DFT results

YScPdCu [No. 38]; rMS-RPBEl; density of states N(E) averaged over approximately E_F ± 0.2 eV: 0.682 states/eV per atom; mean magnitude of the group velocity on the Fermi surface: 3.824 10⁵ m/s
SrNiAgZn [R3m]; r2SCAN+rVV10; density of states N(E) averaged over approximately E_F ± 0.2 eV: 0.457 states/eV per atom; mean magnitude of the group velocity on the Fermi surface: 5.555 10⁵ m/s
Ga5N3As2 [R3m], on the lattice of Ga5N3P2; r2SCAN; density of states N(E) averaged over approximately E_F ± 0.2 eV: 0.047 states/eV per atom
InCrO2 [R-3m]; LDA; density of states N(E) averaged over approximately E_F ± 0.2 eV: 0.325 states/eV per atom; mean magnitude of the group velocity on the Fermi surface: 2.163 10⁵ m/s; maximum spin magnetic moment on a single atom: 2.549 μ_B
Sc2Ir3Ga [R-3m], on the lattice of Y2Ir3Ga; HISS; density of states N(E) averaged over approximately E_F ± 0.2 eV: 0.500 states/eV per atom
V2Rh3Ir3 [No. 187]; AM05; density of states N(E) averaged over approximately E_F ± 0.2 eV: 0.503 states/eV per atom
LaYCu2Si2 [P-3m1]; optB86b-vdW; density of states N(E) averaged over approximately E_F ± 0.2 eV: 0.394 states/eV per atom
ScTiRh [No. 129], in the ScTiCu lattice; r2SCAN+SOC; density of states N(E) averaged over approximately E_F ± 0.2 eV: 0.927 states/eV per atom
Sr2AuAl [No. 160], in the Sr2PdAl lattice; HISS+SOC; density of states N(E) averaged over approximately E_F ± 0.2 eV: 0.665 states/eV per atom; mean magnitude of the group velocity on the Fermi surface: 4.204 10⁵ m/s
Rh5Pt [P4/mmm]; PBEsol; density of states N(E) averaged over approximately E_F ± 0.2 eV: 1.378 states/eV per atom
Hf2WN3 [No. 71]; LDA; density of states N(E) averaged over approximately E_F ± 0.2 eV: 0.339 states/eV per atom
MoSi2-type Au2Al [No. 139]; HSE06; density of states N(E) averaged over approximately E_F ± 0.2 eV: 0.204 states/eV per atom; mean magnitude of the group velocity on the Fermi surface: 13.36 10⁵ m/s
ZrHfPt [P4/nmm]; MS1; density of states N(E) averaged over approximately E_F ± 0.2 eV: 0.515 states/eV per atom
ZrAlGa2 [No. 123]; r2SCAN; density of states N(E) averaged over approximately E_F ± 0.2 eV: 0.421 states/eV per atom; mean magnitude of the group velocity on the Fermi surface: 7.552 10⁵ m/s
Ni2SnIn [No. 123]; HSE06; density of states N(E) averaged over approximately E_F ± 0.2 eV: 0.238 states/eV per atom; mean magnitude of the group velocity on the Fermi surface: 10.23 10⁵ m/s; isotropic shear modulus μ (Hill approximation): 40.83 GPa; VRH-averaged elastic modulus E: 111.0 GPa; elastic stiffness c11: 189.4 GPa; elastic stiffness c12: 92.78 GPa
Hf3S4Te2 [No. 12]; r2SCAN+D3(BJ); density of states N(E) averaged over approximately E_F ± 0.2 eV: 0.098 states/eV per atom; isotropic shear modulus μ (Hill approximation): 20.81 GPa; VRH-averaged elastic modulus E: 49.84 GPa; VRH Poisson's ratio: 0.198
Mo; LAK; density of states N(E) averaged over approximately E_F ± 0.2 eV: 0.541 states/eV per atom; mean magnitude of the group velocity on the Fermi surface: 8.155 10⁵ m/s; Drude plasma energy ħω_p averaged over directions: 8.080 eV; directionally averaged resistivity–mean free path product: 6.916 10⁻¹⁶ Ω m² [expt.: plasma energy 5.78 eV (from infrared Drude fit, optical); Mo (Im-3m): product of resistivity and mean free path 7.7 10⁻¹⁶ Ω m² (film, 295 K, by Fuchs' model, Fuchs-Sondheimer fit of resistivity against thickness)]
MoNiAl2 [Fm-3m], +2% biaxial strain in the (001) plane; BEEF-vdW; density of states N(E) averaged over approximately E_F ± 0.2 eV: 0.907 states/eV per atom; mean magnitude of the group velocity on the Fermi surface: 3.544 10⁵ m/s; Drude plasma energy ħω_p averaged over directions: 5.295 eV; Drude ħω_p (ab-plane component): 5.378 eV; Drude plasma frequency for light polarized along c: 5.126 eV; directionally averaged resistivity–mean free path product: 7.293 10⁻¹⁶ Ω m²
Hf3Ti2In [No. 65]; AM05; density of states N(E) averaged over approximately E_F ± 0.2 eV: 1.240 states/eV per atom
white tin (Sn), under uniaxial strain of +1% in the [001] direction; SCAN; density of states N(E) averaged over approximately E_F ± 0.2 eV: 0.453 states/eV per atom; mean magnitude of the group velocity on the Fermi surface: 13.19 10⁵ m/s; ΔE vs. the undeformed cell: 0.609 meV/atom; longitudinal stress in uniaxial tension (+) or compression (−): 0.685 GPa
ordered Sn0.25Ge0.75 [No. 160]; TPSS; density of states N(E) averaged over approximately E_F ± 0.2 eV: 0.058 states/eV per atom
Ti3Cu4 [No. 139], biaxially strained by +2% in the (001) plane, cell otherwise fixed; PBEsol; density of states N(E) averaged over approximately E_F ± 0.2 eV: 0.546 states/eV per atom; spin polarization P close to the Fermi level: 4.19 %; maximum spin magnetic moment on a single atom: 0.248 μ_B; ΔE vs. the undeformed cell: 10.63 meV/atom; mean in-plane stress (negative in compression): 6.067 GPa [expt.: unstrained Ti3Cu4 (I4/mmm): ordered moment 0.17 μB (single crystal, for Ti, 5 K, single-crystal neutron diffraction)]
ZrWTi2 [No. 225]; PBEsol; density of states N(E) averaged over approximately E_F ± 0.2 eV: 1.832 states/eV per atom; mean magnitude of the group velocity on the Fermi surface: 3.675 10⁵ m/s; Drude plasma energy ħω_p averaged over directions: 6.820 eV; directionally averaged resistivity–mean free path product: 4.556 10⁻¹⁶ Ω m²
YIr2B2 [No. 70]; r2SCAN+SOC; density of states N(E) averaged over approximately E_F ± 0.2 eV: 0.423 states/eV per atom